Computed values

- KSr<sub>2</sub>TcO<sub>5</sub> (Immm, #71): r2SCAN meta-GGA volume 15.2 Å³/atom
- K<sub>2</sub>GaAlF<sub>6</sub> (R-3, #148): r2SCAN meta-GGA volume 15.2 Å³/atom
- C<sub>13</sub>H<sub>13</sub>NO (P-1, #2): r2SCAN+rVV10 volume 8.7 Å³/atom
- CsAg2Sb (R-3m): r2SCAN+rVV10 volume 32.7 Å³/atom
- CaAgSn2S4 (P2/m): r2SCAN meta-GGA volume 22.4 Å³/atom
- CaYS<sub>2</sub> (P4/mmm, #123): r2SCAN meta-GGA volume 21.8 Å³/atom
- SrNi<sub>2</sub>Sb<sub>2</sub> (P4/nmm, #129): r2SCAN meta-GGA volume 20.6 Å³/atom
- MgAg3Sn (Cmcm): r2SCAN meta-GGA volume 18.9 Å³/atom
- SrAg<sub>2</sub>AuBr<sub>8</sub> (P2/m, #10): r2SCAN+rVV10 volume 30.8 Å³/atom
- C<sub>20</sub>H<sub>20</sub>Br<sub>4</sub>O<sub>8</sub> (P-1, #2): r2SCAN+rVV10 volume 11.0 Å³/atom
- YCuSi (P-6m2, #187): r2SCAN meta-GGA volume 18.8 Å³/atom; vs measured: YCuSi (P63/mmc): volume = 18.49 Å³/atom (diffraction)
- RbMnH4 (C2/m): r2SCAN meta-GGA volume 14.0 Å³/atom
- Pd<sub>5</sub>In<sub>2</sub>Sn (I4/mmm, #139): r2SCAN meta-GGA volume 16.8 Å³/atom
- SrMg<sub>2</sub> (Fd-3m, #227): r2SCAN meta-GGA volume 31.5 Å³/atom; vs measured: SrMg2 (P63/mmc): volume = 31.40 Å³/atom (diffraction)
- CsK2Bi2Br9 (P321): r2SCAN+rVV10 volume 37.1 Å³/atom
- Rb<sub>2</sub>Sr<sub>2</sub>UO<sub>6</sub> (C2/m, #12): r2SCAN meta-GGA volume 20.2 Å³/atom
- Sc<sub>6</sub>ZnIn (P4/mmm, #123): r2SCAN meta-GGA volume 22.2 Å³/atom
- FeICl<sub>5</sub> (C2/c, #15): r2SCAN+U+rVV10 volume 30.1 Å³/atom
- LiBrF4 (C2/c): r2SCAN meta-GGA volume 14.0 Å³/atom
- Ca<sub>3</sub>Al<sub>2</sub>Ge<sub>3</sub> (Pnma, #62): r2SCAN meta-GGA volume 22.8 Å³/atom
- Ba3TlBr (P21/m): r2SCAN+rVV10 volume 43.5 Å³/atom
- Ag<sub>13</sub>Sb<sub>2</sub> (P-1, #2): r2SCAN meta-GGA volume 18.4 Å³/atom
- FeNi<sub>2</sub> (Cmcm, #63): r2SCAN meta-GGA volume 11.0 Å³/atom
- MnFe2P (I-4): r2SCAN meta-GGA volume 11.8 Å³/atom